Calculated properties

Within HSE06+D3, Li2MgTh2N4 [R-3m, rhombohedral] is found to have a formation energy of -1.27 eV/atom.
L12 scandium trialuminide was studied in r²SCAN, where its formation energy equals -0.48 eV/atom. In the lab, ScAl3 (Pm-3m) shows a formation enthalpy of -174 kJ/mol, or -0.451 eV/atom (L12 ordered cubic, 300 K).
GdPdGe2 [Cmcm, orthorhombic] was studied in r²SCAN, where its formation energy equals -0.75 eV/atom.
Mn2Ni2N [P4/mmm] was studied in r²SCAN, where its formation energy equals -0.29 eV/atom.
YCo6 [I4/mmm, tetragonal] was studied in r²SCAN, where its formation energy equals 0.01 eV/atom.
Sc2Mn3Rh [Cmcm, orthorhombic] was studied in r²SCAN, where its formation energy equals -0.41 eV/atom.
Within r2SCAN+rVV10, europium(II) carbodiimide [Pnnm, orthorhombic] is found to have a formation energy of -0.96 eV/atom.
LuAgS2 [I4_1md, tetragonal] was studied in HSE06, where its formation energy equals -1.46 eV/atom.
Within HSE06, KNaS2O7 [C2, monoclinic] is found to have a formation energy of -1.69 eV/atom.
Within r²SCAN, Ba2AlRuO6 [R-3m] is found to have a formation energy of -2.52 eV/atom.
Within r²SCAN, Na2MgSnGe4 [I-42d, tetragonal] is found to have a formation energy of -0.15 eV/atom.
Within r²SCAN, NaCrVF6 [R3] is found to have a formation energy of -3.07 eV/atom.
Within r²SCAN, IrSbS [Pca21] is found to have a formation energy of -0.58 eV/atom.
Within r²SCAN, Na2Fe(SO4)2 [C2/c, monoclinic] is found to have a formation energy of -1.73 eV/atom.
Within r²SCAN, RbVN2 [I-42d] is found to have a formation energy of -0.95 eV/atom.
Within r2SCAN+rVV10, magnesium ferrite [Cmcm, orthorhombic] is found to have a formation energy of -2.01 eV/atom. When MgFe2O4 (α, cubic, Fd-3m) is measured, the formation enthalpy is -1428 kJ/mol.
La2IrSi2 [Pbam] was studied in PBE, where its formation energy equals -0.80 eV/atom.
Pb2TiTcO6 [Imma, orthorhombic] was studied in r²SCAN, where its formation energy equals -1.95 eV/atom.
TiFeAs [I4/mmm, tetragonal] was studied in r²SCAN, where its formation energy equals -0.70 eV/atom.
Within r²SCAN, LiBe6H13 [P2_1, monoclinic] is found to have a formation energy of -0.12 eV/atom.
CsDyZnSe3 [Cmcm] was studied in r²SCAN, where its formation energy equals -1.67 eV/atom.
NaRhSi [Pnma, orthorhombic] was studied in r²SCAN, where its formation energy equals -0.50 eV/atom.
Within r²SCAN, PdTiS2 [R-3m, rhombohedral] is found to have a formation energy of -1.05 eV/atom.
GdAgCuI5 [C2, monoclinic] was studied in r²SCAN, where its formation energy equals -0.90 eV/atom.